First-principles data

With HSE06, we obtain for RbCO2N4 in C2/c a computed E_gap of 2.71 eV.
With HSE06, we obtain for Cd2GeTe4 in I-4 a computed E_gap of 1.29 eV.
Calculations on LaOSe in Cmce with DD-r2SCANH with spin-orbit coupling yield a computed E_gap of 1.71 eV.
Calculations on BiIn2GaS6 in P2_1/m with HSE06 yield a computed E_gap of 2.72 eV.
Calculations on SrTe2 in I4/mcm with rev-vdW-DF2 yield a computed E_gap of 0.17 eV.
With DD-r2SCANH with spin-orbit coupling, we obtain for CaPbZr2O6 in P1 a computed E_gap of 4.81 eV.
Calculations on Zr2SnN in P6_3/mmc with r2SCAN yield a computed E_gap of 0.00 eV.
Calculations on dolomite-type MgCd(CO3)2 in R-3 with HSE06 yield a computed E_gap of 5.79 eV.
Calculations on Y4GeTe3 in Pm-3m with r2SCAN yield a computed E_gap of 0.00 eV.
Calculations on Sc3GaO6 in Ia-3 with HSE06 yield a computed E_gap of 4.42 eV.
Calculations on LiPrAg2P2 in P-3m1 with HSE06 (remark: 4f levels left out) yield a computed E_gap of 0.10 eV.
With r2SCAN, we obtain for Sc2HfN2 in Immm a computed E_gap of 0.00 eV.
Calculations on Mg2ZnSeS2 in Cmc2_1 with DD-RSH-CAM with spin-orbit coupling yield a computed E_gap of 4.67 eV.
Calculations on LuPt in Pnma with r2SCAN yield a computed E_gap of 0.00 eV.
With HSE06, we obtain for AgGaTeS in Cc a computed E_gap of 1.63 eV.
Calculations on Cu2GaAlO4 in P-3m1 with DD-RSH-CAM with spin-orbit coupling yield a computed E_gap of 3.66 eV. When CuAl0.5Ga0.5O2 (alloy, R-3m) is measured, the band gap is 2.84 eV (optical absorption).